DFT results

Mo1 Nb1 Se4 in Pmmn / r²SCAN+rVV10 / largest atomic moment: 0.33 μB / magnetisation: 0.00 T / lead of parallel spins over the best other order: -21 meV per magnetic atom
Al4 Ni15 V1 in R-3m / DFT-r2SCAN / largest atomic moment: 0.31 μB / magnetisation: 0.14 T / size of the spin polarisation at Fermi level: 71 %
BiSc16Ge15O56 in R-3m / DFT-r2SCAN (remark: the magnetic order is undecided) / largest atomic moment: 0.13 μB / magnetisation: 0.01 T
Li2 Ni1 O8 Sn3 in R-3m / r²SCAN+U / largest atomic moment: 1.70 μB / magnetisation: 0.00 T / lead of parallel spins over the best other order: -5 meV per magnetic atom
Mn6SbO12 in R-3 / DFT-r2SCAN / largest atomic moment: 3.27 μB / magnetisation: 0.00 T / size of the spin polarisation at Fermi level: 0.00 % / lead of parallel spins over the best other order: -10 meV per magnetic atom
Al1 Fe6 Ge1 in P4/mmm / DFT-r2SCAN / largest atomic moment: 2.59 μB / magnetisation: 1.45 T
As2 Mn2 Sr1 in I4/mmm / DFT-r2SCAN / largest atomic moment: 3.88 μB / magnetisation: 0.00 T / lead of parallel spins over the best other order: -444 meV per magnetic atom; vs measured: As2 Mn2 Sr1 (trigonal CaAl2Si2-type, P-3m1): ordered moment 3.6 μB (for Mn, neutron diffraction)
Co8 Li1 Zr3 in R3m / DFT-r2SCAN / largest atomic moment: 1.59 μB / magnetisation: 0.64 T / size of the spin polarisation at Fermi level: 45 % / lead of parallel spins over the best other order: 33 meV per magnetic atom
TaNi15Sb4 in P4/mmm / DFT-r2SCAN (remark: the magnetic order is undecided) / largest atomic moment: 0.24 μB / magnetisation: 0.11 T / size of the spin polarisation at Fermi level: 6 % / lead of parallel spins over the best other order: 0.0 meV per magnetic atom
Bi1 N1 Zr3 in Pm-3m / DFT-r2SCAN / largest atomic moment: 0.30 μB / magnetisation: 0.30 T / size of the spin polarisation at Fermi level: 4 % / lead of parallel spins over the best other order: 31 meV per magnetic atom
Cd7 Sb32 Sn16 Zn8 Zr1 in P-4 / r²SCAN+rVV10 (remark: the magnetic order is undecided) / largest atomic moment: 0.74 μB / magnetisation: 0.00 T / size of the spin polarisation at Fermi level: 0.00 % / lead of parallel spins over the best other order: -1 meV per magnetic atom
Fe1 Ni5 in C2/m / DFT-r2SCAN / largest atomic moment: 3.04 μB / magnetisation: 1.18 T / size of the spin polarisation at Fermi level: 67 % / lead of parallel spins over the best other order: 48 meV per magnetic atom
Co3 Si2 Sn1 in P1 / DFT-r2SCAN / largest atomic moment: 0.55 μB / magnetisation: 0.02 T / size of the spin polarisation at Fermi level: 10 %
Cu16 Hg7 Rh1 S8 Si8 Te24 in Cm / r²SCAN+rVV10 / largest atomic moment: 0.50 μB / magnetisation: 0.00 T / lead of parallel spins over the best other order: -6 meV per magnetic atom
F40 Ga7 Mo1 Sn8 in P-1 / DFT-r2SCAN (remark: the magnetic order is undecided) / largest atomic moment: 1.70 μB / magnetisation: 0.04 T / lead of parallel spins over the best other order: 0.0 meV per magnetic atom
Hg11 Mg4 Se16 Ti1 in I-42m / r²SCAN+rVV10 (remark: the magnetic order is undecided) / largest atomic moment: 1.24 μB / magnetisation: 0.02 T / size of the spin polarisation at Fermi level: 82 % / lead of parallel spins over the best other order: 3 meV per magnetic atom